crystal & symmetry & system & theory & result & lab value \\
\hline
(0001)-oriented 1T-IrTe$_2$ surface & - & - & r2SCAN+rVV10 & E$_{surf}$ 0.4 J/m2 & - \\
PbSnS3 & Pnma & - & r2SCAN+rVV10 & ρ$_{calc}$ 5.96 g/cm3; energy relative to competing phases -17 meV atom⁻¹; crystal binding energy relative to isolated atoms 3.76 eV atom⁻¹ & density = 6.01 g/cm³ (orthorhombic, calculated from X-ray cell) \\
Ag$_2$MgGeTe$_4$ & Pc, No. 7 & - & hybrid DFT (HSE06) & volume per atom 32 A^3/atom & - \\
ordered Ga$_{0.5}$Al$_{0.5}$As$_{0.5}$P$_{0.5}$ & R3m, No. 160 & - & hybrid DFT (HSE06) & heat of formation -0.6 eV atom⁻¹ & - \\
PtSiP & P21/c & (10-1) surface & DFT (r2SCAN) & E$_{surf}$ 1.3 J/m2 & - \\
K$_2$PrSbS$_4$ & P-1, No. 2 & - & r2SCAN+rVV10 & volume per atom 28 A^3/atom & - \\
Zr$_2$Fe$_3$Al & R-3m, No. 166 & - & revTPSS & volume per atom 15 A^3/atom & - \\
TiMo2C2 & P-3m1 & - & DFT (r2SCAN) & r2SCAN Fermi-surface spread of the superconducting gap Δ$_k$, including any spin-orbit correction 59 %; intrinsic London penetration depth from r²SCAN, with any correction for spin-orbit coupling 52 nm; r2SCAN superconducting coherence length in the clean limit, including any spin-orbit correction 488 nm; λ⟨ω²⟩ (r2SCAN, with any SOC correction) 912 meV²; r2SCAN logarithmically averaged phonon energy ħω_log, with the spin-orbit coupling correction if any 31.6 meV & - \\
TaMo$_2$N & I4/mmm, No. 139 & without spin polarization & DFT (r2SCAN) & heat of formation -0.5 eV atom⁻¹ & - \\
Ca$_5$Ge$_2$N$_6$ & C2/m, No. 12 & - & DFT (r2SCAN) & ρ$_{calc}$ 3.65 g/cm3; crystal binding energy relative to isolated atoms 4.53 eV atom⁻¹ & - \\
LiNiO$_2$ & C2/m, No. 12 & - & hybrid DFT (HSE06) & heat of formation -1.5 eV atom⁻¹ & LiNiO2 (R-3m): formation enthalpy = -593.2 kJ/mol, or -1.537 eV/atom (powder, 298 K, high-temperature oxide melt drop solution calorimetry) \\
Cu2SiTe3 & Pnnm & temperature: 900, bands: hse06, carriers: holes, doping: 19 & perturbation theory (r2SCAN) & ion-clamped dielectric constant passed to AMSET 11.8 & - \\